Q: What does r2SCAN meta-GGA give for WC-type NbN (-0.5% axial strain in the [0001] direction)?
A: The mean atomic volume is 10.8 Å3/atom.
In experiments on unstrained NbN (P-6m2), the volume is 10.44 Å³/atom (diffraction).